Simulation summary

At the r²SCAN level, the (116) surface of ZrAl3-type Pd3In in I4/mmm shows an E_vac − EF of 4.67 eV.
According to r²SCAN+rVV10, ThMoSn2 in Pnma has a magnetic moment of 0.00 μB per atom.
According to r²SCAN+rVV10, the (20-21) surface of scandium monotelluride (ScTe) in No. 194 has a γ_surf of 0.80 J/m².
According to r²SCAN, Mn3Co2RhAs3 in No. 38 has a G of 64 GPa and a Young modulus of 162 GPa.
According to r²SCAN, the (100) surface of Mn3Al4 in Immm has a r2SCAN-calculated fluorine adsorption energy ΔE_F of -1.739 eV.
At the r²SCAN level, the (011) CrFe4 surface in No. 69 shows a γ_surf of 2.31 J/m².
At the r²SCAN level, the (111) V3Al2C surface in No. 213 shows a γ_surf of 2.54 J/m².
At the r²SCAN level, the (100) surface of rock-salt MnTe in Fm-3m shows a γ_surf of 0.29 J/m².
At the r²SCAN level, Li2Ga2GeS6 in No. 43 shows a ΔHf of -0.94 eV atom⁻¹.
According to r²SCAN+rVV10, ZnGaPS in No. 160 (remark: without LO-TO splitting) has a highest-frequency Γ mode without LO–TO splitting of 379 cm⁻¹.
According to r²SCAN+rVV10, Ba2Ge2Te5 in No. 33 has a bulk modulus of 30 GPa.
According to HSE06+D3, Hg2ZnTe3 in Cc has a ΔHf of -0.30 eV atom⁻¹.
According to the study of a defect (r²SCAN, against HSE06's band edges), the point defect Ag_{i} in barium digermanate (BaGe2O5) in No. 64 has a ΔHf of the defect at EF = E_VBM + Eg/2 in its most favorable growth limit of 4.27 eV and a mid-gap formation enthalpy ΔHf of the Ag interstitial (Δμ_Ag = 0 relative to the element) of 4.27 eV.
At the r²SCAN level, BaPtGe3 in No. 107 shows a mean atomic volume of 21.7 Å³/atom. Experimentally, BaPtGe3 (I4mm) has a volume of 21.31 Å³/atom (293 K, diffraction).
At the r²SCAN level, the (112) Cu3BSe4 surface in No. 121 shows a γ_surf of 0.45 J/m².
According to HSE06, Ca4Nb2O9 in No. 14 has a theoretical band gap of 5.03 eV.
According to PBEsol, La4Ti3O12 in No. 148 has a bulk modulus of 165 GPa.
At the r²SCAN level, NdIr3B2 in No. 191 (remark: 4f moments left out) shows a magnetic moment of 0.00 μB per atom.
According to r²SCAN, CuAu2 in I4/mmm has a bulk modulus of 154 GPa.
According to the study of a defect (r²SCAN, against HSE06's band edges), the point defect Cu_{i} in erbium orthovanadate (ErVO4) in No. 88 has a ΔHf of the defect at EF = E_VBM + Eg/2 in its most favorable growth limit of 1.75 eV and an interstitial formation energy at mid-gap (elemental reference) of 1.75 eV.
At the r²SCAN level, Ta4CoGe in No. 124 shows a volumetric mass density of 14.66 g/cm³, a formation energy with respect to competing phases of 32 meV per atom, an atomisation energy per atom of 7.04 eV atom⁻¹ and a density of states at the Fermi level of 0.59 per eV per atom.
According to HSE06, SeOF2 in Pca21 has a theoretical band gap of 5.50 eV.
At the r²SCAN+rVV10 level, the (105) ordered Mg0.5Hg0.5SnP2 surface in No. 82 (remark: may be polar) shows a γ_surf of 0.90 J/m².
At the HSE06 level, Na2NiCrF7 in No. 74 (remark: the magnetic order is undecided) shows a magnetic moment of 0.09 μB per atom.
At the r²SCAN+rVV10 level, Dy2AuBi4 in No. 115 (remark: 4f moments left out) shows a magnetic moment of 0.00 μB per atom.
At the HSEsol level, Ag8In8Te15S in C2 shows a theoretical band gap of 0.97 eV.
According to the study of a defect (r²SCAN+rVV10, along one configuration coordinate), the point defect B_{C} in BiCoC3O3 in No. 141 has a full width at half maximum of the defect emission at 300 K of 0.41 eV and a total Huang-Rhys (HR) factor of the defect centre of 3.3.
At the r²SCAN level, Sr2Pt3O8 in No. 12 shows a ΔHf of -1.49 eV atom⁻¹.
At the HSE06+D3 level, bismuth tellurochloride (BiTeCl) in No. 186 shows a theoretical band gap of 1.71 eV. Experiment gives BiTeCl (P63mc) a band gap of 0.77 eV (an absorption edge that doping may raise slightly, at 5 K, by infrared transmission, on thin flakes).
At the r²SCAN level, Ba3BiO in Pm-3m shows a G of 23 GPa and a Young modulus of 58 GPa.
According to r²SCAN+rVV10, the (010) Na2BaSi4 surface in No. 46 has an E_vac − E_CBM (semilocal DFT) of 1.66 eV and a semilocal ionization energy of 2.89 eV.
At the PBEsol level, a neutral N vacancy in Y3GaN in Pm-3m (N-rich) shows a defect formation enthalpy ΔHf of 4.71 eV.